Simulation summary

Q: What does MACE-MPA-0 (machine-learned potential) give for tetragonal HfZr2Ru3 (space group P4/mmm) (uniaxially strained by -4.5% along [001]) (remark: without LO-TO splitting)?
A: The highest zone-center phonon is 258 cm⁻¹.

Task: estimate the r2SCAN result for trigonal Ba3SrTa2O9 (space group P-3m1) (remark: without LO-TO splitting).
Answer: highest zone-center phonon 838 cm⁻¹

Task: estimate the r2SCAN result for tetragonal silver indium telluride (AgInTe2) (space group I-42m) ((110) in-plane biaxial strain of -0.5%) (remark: without LO-TO splitting).
Answer: highest zone-center phonon 209 cm⁻¹
As measured, unstrained AgInTe2 (I-42d) has a highest zone-centre phonon of 168 cm⁻¹ (far-infrared reflectivity).

Task: estimate the rVV10 result for tetragonal copper iron selenide (CuFeSe2) (space group P-4m2) (remark: not the ground state; without LO-TO splitting).
Answer: highest zone-center phonon 248 cm⁻¹

Task: estimate the PET-OMAD-S (machine-learned potential) result for orthorhombic TaTiN2 (space group Pmc2_1) (remark: without LO-TO splitting).
Answer: highest zone-center phonon 598 cm⁻¹

Q: What does r2SCAN give for NbSbO5 (space group P4/n) (remark: without LO-TO splitting)?
A: The highest zone-center phonon is 904 cm⁻¹.

Task: estimate the PBEsol result for rhombohedral Si3Ge3N8 (space group R-3m) (keeping the Zr3Si3N8 lattice) (remark: without LO-TO splitting).
Answer: highest zone-center phonon 704 cm⁻¹

Task: estimate the PBEsol result for rhombohedral Zr2V3Ir (space group R-3m) (remark: without LO-TO splitting).
Answer: highest zone-center phonon 348 cm⁻¹

Q: What does r2SCAN+D3(BJ) give for monoclinic InGa2Te2Se (space group Cm) ((001) in-plane biaxial strain of +1.5%) (remark: without LO-TO splitting)?
A: The highest zone-center phonon is 278 cm⁻¹.

Task: estimate the PBEsol result for monoclinic InGa2Al3As4Sb2 (space group Cm) (uniaxially strained by +3% along [100]) (remark: without LO-TO splitting).
Answer: highest zone-center phonon 343 cm⁻¹

Q: What does PBEsol give for tetragonal Sc2RhNi (space group P4/mmm) (remark: without LO-TO splitting)?
A: The highest zone-center phonon is 309 cm⁻¹.

Q: What does PBEsol give for orthorhombic CuAl (space group Pmmm) (keeping the PtAl lattice) (remark: without LO-TO splitting)?
A: The highest zone-center phonon is 198 cm⁻¹.